Computed values

SrZn(OH)₄·H₂O in #2 | HSE06 | calculated least direct gap 5.56 eV | calculated band gap with spin-orbit coupling 5.55 eV
C₁₂H₉Cl₂NO₄ in #2 | r2SCAN+rVV10 | calculated least direct gap 1.25 eV
In₂SeS₂ in #164 | HSE06 | calculated least direct gap 1.48 eV | calculated band gap with spin-orbit coupling 1.04 eV
RaZr(AsO₄)₂ in #12 | HSE06 | calculated least direct gap 5.86 eV | calculated band gap with spin-orbit coupling 5.84 eV | calculated least direct gap with spin-orbit coupling 5.86 eV
lithium zinc vanadate in #74 | HSE06 | calculated least direct gap 4.30 eV | calculated band gap with spin-orbit coupling 4.26 eV
NaClF₄ in #119 | HSE06 | calculated least direct gap 5.64 eV | calculated band gap with spin-orbit coupling 5.59 eV
SbF3 in Pnma | HSE06 | calculated least direct gap 6.29 eV | calculated band gap with spin-orbit coupling 6.24 eV | calculated least direct gap with spin-orbit coupling 6.24 eV; vs experiment: SbF3 (Ama2): optical gap 4.3 eV (UV-vis-NIR absorption edge)
LiCa₂NpO₆ in #146 | HSE06 | calculated least direct gap 3.13 eV | calculated band gap with spin-orbit coupling 2.82 eV | calculated least direct gap with spin-orbit coupling 2.84 eV
Na₂SrU₂O₇ in #139 | HSE06 | calculated least direct gap 3.85 eV
LiCa₂NS in #123 | r²SCAN | calculated least direct gap 1.38 eV
rubidium hexafluorogermanate in #164 | HSE06 | calculated least direct gap 8.70 eV | calculated band gap with spin-orbit coupling 8.68 eV
HfBr2Cl6 in C2/c | HSE06 | calculated least direct gap 3.65 eV | calculated band gap with spin-orbit coupling 3.46 eV | calculated least direct gap with spin-orbit coupling 3.59 eV
KTlBr2 in P4/mmm | r2SCAN+rVV10 | calculated least direct gap 2.67 eV | calculated band gap with spin-orbit coupling 2.28 eV
NaH2SI in Pmma | HSE06 | calculated least direct gap 4.95 eV | calculated band gap with spin-orbit coupling 4.66 eV | calculated least direct gap with spin-orbit coupling 4.68 eV
Rb₂SiS₃ in #12 | HSE06 | calculated least direct gap 4.00 eV | calculated band gap with spin-orbit coupling 3.91 eV
monoclinic potassium hexafluoroyttrate | HSE06 | calculated least direct gap 8.84 eV | calculated band gap with spin-orbit coupling 8.74 eV
Fe5Nb(PO4)6 in P1 | HSE06 | calculated least direct gap 2.24 eV
potassium cyanide in #160 | HSE06 | calculated least direct gap 7.25 eV | calculated band gap with spin-orbit coupling 6.71 eV
FeMoCl₆ in #163 | HSE06 | calculated least direct gap 1.88 eV
SrPb(CN₂)Cl₂ in #8 | r²SCAN | calculated least direct gap 3.47 eV | calculated band gap with spin-orbit coupling 2.92 eV
Mg₂MnBr₆ in #162 | HSE06 | calculated least direct gap 5.01 eV
Sr₃SiH₂ in #63 | r2SCAN+rVV10 | calculated least direct gap 0.59 eV
K₄AmO₄ in #12 | r²SCAN | calculated least direct gap 0.18 eV | calculated band gap with spin-orbit coupling 0.10 eV
silica in #63 | HSE06 | calculated least direct gap 7.18 eV | calculated band gap with spin-orbit coupling 7.18 eV; vs experiment: SiO2 (P42/mnm): optical gap 8.75 eV (single crystal, 290 K, optical absorption threshold); SiO2 (amorphous, fused silica): band gap 9.0 eV (298 K)
C6H9N3O2 in P21 | HSE06 | calculated least direct gap 5.67 eV | calculated band gap with spin-orbit coupling 5.62 eV
PbCd₄O₅ in #87 | HSE06 | calculated least direct gap 2.66 eV | calculated band gap with spin-orbit coupling 1.46 eV | calculated least direct gap with spin-orbit coupling 2.31 eV
SiSeS in #14 | HSE06 | calculated least direct gap 3.72 eV | calculated band gap with spin-orbit coupling 3.69 eV
CsFePuSe₃ in #63 | HSE06 | calculated least direct gap 0.67 eV
Cu₂Cd₃Br₈ in #12 | HSE06 | calculated least direct gap 2.95 eV | calculated band gap with spin-orbit coupling 2.89 eV
K3LaU2Te6 in C2/m | HSE06 | calculated least direct gap 1.38 eV
Ca₂YNbO₆ in #7 | HSE06 | calculated least direct gap 5.50 eV | calculated band gap with spin-orbit coupling 5.39 eV
SrCa2I6 in C2/m | HSE06 | calculated least direct gap 4.68 eV | calculated band gap with spin-orbit coupling 4.21 eV | calculated least direct gap with spin-orbit coupling 4.40 eV